Simulation summary

We ran HSE06 on defect chalcopyrite MnGa2S4 (+1.5% biaxial strain in the (001) plane) and found that its computed bandgap energy is 3.3 eV. In experiments on unstrained MnGa2S4 (I-4), the band gap is 3.75 eV (single crystal, along c, spectroscopic ellipsometry). We ran LDA on Ti2Co in I4/mmm and found that its V/N is 13 Å³ per atom. In experiments on Ti2Co (Fd-3m), the volume is 12.70 Å³/atom (diffraction). We ran EV93 on Cd2HgZn3S6 in P3m1 and found that its harmonic mean of the directional hole effective masses is 0.584 mₑ. When LuRu2P2 in I4/mmm is calculated with r2SCAN, the formation energy is -1.1 eV atom⁻¹. We ran vdW-DF-cx on CdAl2SeTe3 in P1 (remark: doubtful) and found that its harmonic mean of the directional hole effective masses is 0.379 mₑ. When Zr3N4 in R-3m is calculated with r2SCAN, the lattice parameter a is 3.432 Å, the c-axis lattice parameter is 25.36 Å, the density is 6.347 g/cm^3 and the mean NN distance is 2.151 Å. Measurements on Zr3N4 (cubic (c-Zr3N4), I-43d) find a density of 7.15 g/cm³. We ran WC on cubic GaN and found that its V/N is 11 Å³ per atom. In the lab, GaN (P63mc) shows a volume of 11.52 Å³/atom (diffraction). When TaCr2Mn in F-43m (-1.2% biaxial strain in the (111) plane) is calculated with HSE06, the V/N is 13 Å³ per atom. We ran r2SCAN on ZrTaV2Ge2 in P4mm and found that its formation energy is -0.6 eV atom⁻¹. We ran r2SCAN on BaLa2O4 in Cmcm (remark: without LO-TO splitting) and found that its highest phonon wavenumber at q = 0 (without LO–TO splitting) is 516 1/cm. When TaPd in P4/nmm (+3% biaxial strain in the (001) plane) is calculated with r2SCAN, the V/N is 17 Å³ per atom. When MgZnTe2 in P-4m2 is calculated with PBEsol (remark: without LO-TO splitting), the highest phonon wavenumber at q = 0 (without LO–TO splitting) is 276 1/cm. We ran PBEsol+DMFT on TaRu5Si4 in P4/mmm and found that its largest long-lived d-shell local moment in the paramagnetic state is 0.038 μB, its largest instantaneous d-shell moment m_inst is 1.440 μB and its quasiparticle mass enhancement is 1.062. We ran HSE06 on CaMg7Se8 in F-43m and found that its computed bandgap energy is 3.6 eV. When In3Ga2P4Sb in Cm is calculated with LDA, the V/N is 24 Å³ per atom. When RuIr2 in P-3m1 is calculated with LDA, the DOS near E_F (about ±0.2 eV) is 0.873 states/eV per atom and the average band velocity magnitude at E_F is 6.688 10⁵ m/s. When Zr4V3CrGe4 in C2/m (at 15 GPa) is calculated with r2SCAN, the V/N is 15 Å³ per atom. When ZnGePAs in Cc is calculated with HSE06, the V/N is 21 Å³ per atom. We ran PBEsol on SrRuO4F in C2/m (remark: without LO-TO splitting) and found that its highest phonon wavenumber at q = 0 (without LO–TO splitting) is 921 1/cm. When ZrGaZn2 in I4/mmm (on the lattice of ZrGaAl2) is calculated with PET-OMAD-S (machine-learned potential) (remark: without LO-TO splitting), the highest phonon wavenumber at q = 0 (without LO–TO splitting) is 237 1/cm. We ran v2-sregTM on Sc2HfIr2 in P-3m1 and found that its DOS near E_F (about ±0.2 eV) is 0.590 states/eV per atom. When MoB3 in R-3m is calculated with r2SCAN, the density is 5.829 g/cm^3, the mean NN distance is 1.871 Å, the lattice parameter a is 5.205 Å, the c-axis lattice parameter is 9.353 Å and the avg. NN distance at the Mo site (12 neighbors) is 2.334 Å. When MgTaNi2 in P4/mmm is calculated with SevenNet-l3i5 (machine-learned potential), the formation energy is -0.2 eV atom⁻¹. We ran HSE06 on Hf2RuZn in P4/mmm and found that its V/N is 17 Å³ per atom. We ran optB88-vdW on BaSeSO6 in R3 and found that its harmonic mean of the directional hole effective masses is 1.950 mₑ, its c11 is 0.27 GPa, its c12 is -2.89 GPa, its c13 is -4.51 GPa, its c33 is 11.35 GPa and its c44 is 6.35 GPa. We ran rVV10 on Y4TeSe3At4 in Cm (remark: doubtful: it relaxed to a cell whose proportions differ from the given one's by over 8%) and found that its harmonic mean of the directional hole effective masses is 0.440 mₑ. When BaLuTe2 in R-3m is calculated with HSE06, the DOS near E_F (about ±0.2 eV) is 0.404 states/eV per atom and the average band velocity magnitude at E_F is 6.272 10⁵ m/s. We ran HSE06 on VIrMn in P63/mmc and found that its V/N is 12 Å³ per atom. When Zr2Sn3S7Se3 in P3m1 is calculated with MACE-MPA-0+D3(BJ) (machine-learned potential), the softest optical mode frequency at q = 0 (negative if unstable) is 13.39 1/cm. We ran r2SCAN on Sb2O2Te in I4/mmm and found that its softest optical mode frequency at q = 0 (negative if unstable) is -113.7 1/cm. When VN2F4 in P-1 is calculated with PBEsol (remark: doubtful), the effective mass of electrons is 8.91 mₑ. We ran AM05 on Ba4N2HI in R-3m and found that its softest optical mode frequency at q = 0 (negative if unstable) is 24.15 1/cm.